Zr2BN [Cmcm], (001) surface, 12.7 Å film
functional: HISS
remark: doubtful: it includes the strain energy of another functional's geometry
E_surf: 2.77 J/m2

monoclinic MgZnHfO4 [Cm, No. 8]
functional: MACE-MPA-0 (machine-learned potential)
ΔHf: -2.80 eV per atom

orthorhombic SrCo2Ga3 [Cmcm, No. 63], neutral Sr vacancy (V_Sr), periodic cell with 24 atoms
functional: vdW-DF2
D(E) averaged from about 0.4 eV below to about 0.4 eV above EF: 0.700 states/eV per atom

tetragonal ZrAg2In [P4mm, No. 99], neutral antisite In on the Zr sublattice (In_Zr), periodic cell with 32 atoms
functional: DFT-PBEsol
D(E) averaged from about 0.4 eV below to about 0.4 eV above EF: 0.518 states/eV per atom

monoclinic Ca3Ir2B (100) [C2/c, No. 15], 13.4 Å thin film
functional: DFT (r2SCAN)
E_surf: 1.14 J/m2

orthorhombic Ba2Pb (001) [Pnma, No. 62], 21.2 Å thin film
functional: DFT-PBEsol
E_surf: 0.72 J/m2

tetragonal Ti2MoBi [P4/mmm, No. 123], neutral Bi vacancy (V_Bi), 32-atom supercell, elemental reference states
functional: hybrid DFT (HSE06)
remark: doubtful: it includes the strain energy of another functional's geometry
ΔEf: 1.43 eV

Ca2BN2F [Pnma], (001) surface, 14.9 Å film
functional: HISS
ionization potential: 5.58 eV

monoclinic RaCuB2O5 [C2, No. 5], Au substituting for Cu (Au_Cu), 1 in every 6 substituted
functional: hybrid DFT (HSE06)
remark: doubtful
calculated largest energy gap near the Fermi level: 2.300 eV

rhombohedral Mn3Fe3Ni [R3m, No. 160], neutral antisite Mn on the Ni sublattice (Mn_Ni), 28-atom supercell, elemental reference states
functional: SevenNet-l3i5 (machine-learned potential)
ΔEf: -0.06 eV

hexagonal Ba3MnN3 (0001) [P63/m, No. 176], 5.4 Å thin film
functional: DFT-PBEsol
net magnetic moment μ: 0.14 μ_B/atom

trigonal In6PAs4Sb [P3m1, No. 156], neutral In vacancy (V_In) (site 5 of 6), periodic cell with 36 atoms
functional: DFT (r2SCAN)
mean outward NN displacement Δr around the defect: -0.525 Å
maximum host-atom displacement: 0.627 Å

Heusler ErCu2In
functional: DFT-PBEsol
unit cell dimension a: 6.524 Å
density: 9.786 g/cm³
average nearest-neighbour interatomic distance: 2.825 Å
shortest interatomic distance: 2.825 Å
expt.: a = 6.552 Å (diffraction)

monoclinic Ta2VO6 [Cm, No. 8]
functional: DFT-PBEsol
average volume per atom: 11.3 Å³/atom
expt.: Ta2VO6 (P42/mnm): volume 11.05 Å³/atom (diffraction)

orthorhombic BaCu2HfSe4 (001) [I222, No. 23], 12.7 Å thin film
functional: MACE-MPA-0 (machine-learned potential)
E_surf: 0.16 J/m2

NiAs-type AlP [P63/mmc], Si substituting for P, 2.78% Si
functional: hybrid DFT (HSE06)
D(E) averaged from about 0.4 eV below to about 0.4 eV above EF: 0.141 states/eV per atom

monoclinic Y2FeC2 [C2/m, No. 12], neutral C vacancy (V_C) (next to 2 Fe), 30-atom supercell, elemental reference states
functional: PET-OMat-S (machine-learned potential)
ΔEf: 1.44 eV

orthorhombic Ca2AgSi3 [Fmmm, No. 69]
functional: DFT (r2SCAN)
D(E) averaged from about 0.4 eV below to about 0.4 eV above EF: 0.191 states/eV per atom

CaZr2Zn6 [P6/mmm]
functional: DFT (r2SCAN)
unit cell dimension a: 7.572 Å
c-axis length: 3.250 Å

Zn7S6Se [Cm], neutral Zn vacancy (site 3 of 7), 28-atom cell, from the pure elements
functional: optB88-vdW
remark: doubtful: it includes the strain energy of another functional's geometry
ΔEf: 3.83 eV

hexagonal La2NiCuGe2 (11-20) [P-6m2, No. 187], 8.3 Å thin film
functional: DFT (r2SCAN)
average nearest-neighbour interatomic distance: 2.569 Å
slab thickness between the outermost nuclei: 6.462 Å
shortest interatomic distance: 2.345 Å

rhombohedral MoRu3Ge4 [R3, No. 146]
functional: DFT (r2SCAN)
average volume per atom: 14.6 Å³/atom

cubic Mo3Ir [Pm-3n, No. 223], Zn substituting for Ir (Zn_Ir), 1 in every 8 substituted
functional: DFT (r2SCAN)
unit cell dimension a: 4.962 Å
average of the 12 shortest interatomic distances from the doping site: 2.745 Å
volume change per atom: -0.342 %

monoclinic Ge5S2Se2Te [Cm, No. 8]
functional: DFT-PBEsol
unit cell dimension a: 13.41 Å
unit cell dimension b: 3.919 Å
c-axis length: 9.543 Å

cubic Cr2Al3 (001) [P4132, No. 213], 12.9 Å thin film
functional: DFT-PBEsol
remark: doubtful
E_surf: 2.00 J/m2

trigonal Ga5AlP2Sb4 [P3m1, No. 156], In substituting for Al (In_Al), 1 in every 4 substituted
functional: HISS
calculated HOMO-LUMO gap: 0.160 eV

tetragonal La9Ru4In5 [I4/mmm, No. 139], Mg substituting for In (Mg_In) (8-fold site), 1 in every 10 substituted
functional: r²SCAN+SOC
D(E) averaged from about 0.4 eV below to about 0.4 eV above EF: 0.744 states/eV per atom

monoclinic Li4ZnN2 [C2/m, No. 12]
functional: TASK
onset of the high-absorption region (α ≥ 10/μm): 3.153 eV
reflectance (589 nm): 15.52 %
real part of the complex refractive index at 589 nm: 2.300
extinction coefficient at 589 nm: 0.000
real part of the complex refractive index at 193 nm: 1.948
extinction coefficient at 193 nm: 1.089

orthorhombic HfNb2P [Cmcm, No. 63]
functional: hybrid DFT (HSE06)
D(E) averaged from about 0.2 eV below to about 0.2 eV above EF: 0.325 states/eV per atom

WRh3 [P63/mmc], Pd substituting for Rh, 1 in 18
functional: DFT (r2SCAN)
remark: doubtful: the average over energy may be far from the value at the Fermi level itself, and can even change the other way
D(E) averaged from about 0.4 eV below to about 0.4 eV above EF: 0.693 states/eV per atom

Au3Ga2Al [Pmmn], (001) surface, 15.7 Å film
functional: r²SCAN+SOC
D(E) averaged from about 0.2 eV below to about 0.2 eV above EF: 0.279 states/eV per atom

Ti2Ni3Si4 [P-3m1]
functional: HSE12s
calculated Eg: 0.00 eV